LuIn2GaN4 [P3m1] | TPSSh | calculated lowest direct bandgap 1.247 eV
Ga7P3As3Sb [R3m, no. 160] | HISS+SOC | calculated lowest direct bandgap 0.613 eV
Zn2Mg2SeTe3 [R3m], +1% uniaxial strain along [11-20] | AM05 | calculated lowest direct bandgap 1.659 eV
LaPtSb [F-43m, no. 216] | GW (G0W0@PBE) | calculated lowest direct bandgap 0.796 eV
titanium orthosilicate (TiSiO4) [Cmmm, no. 65], at 10 GPa | HSE06 | calculated lowest direct bandgap 2.700 eV
Mg2SSe [I-42d, no. 122], -2% biaxial strain in the (001) plane | HSE06 | calculated lowest direct bandgap 4.072 eV
Na5H4Cl [Immm] | DD-PBE0 | calculated lowest direct bandgap 6.492 eV
SrCa2N2 [P-3m1, no. 164] | PBEsol | calculated lowest direct bandgap 1.762 eV
2H-tin disulfide [P-3m1, no. 164], +1.5% shear strain between [0001] and [11-20] | HSE06+D3 | calculated lowest direct bandgap 2.813 eV | E_strain 0.097 meV/atom | shear stress component 0.085 GPa [experimental value: unstrained SnS2 (P-3m1): smallest direct gap 2.88 eV (optical measurement)]
Sc2AlN3 [Immm, no. 71], at 10 GPa | HSE06 | calculated lowest direct bandgap 2.799 eV
chlorine monofluoride (ClF) [P21/c, no. 14] | DD-r²SCANH | calculated lowest direct bandgap 6.954 eV
RbLiZnO2 [P3m1], on the lattice of KLiZnO2 | TPSS | calculated lowest direct bandgap 2.267 eV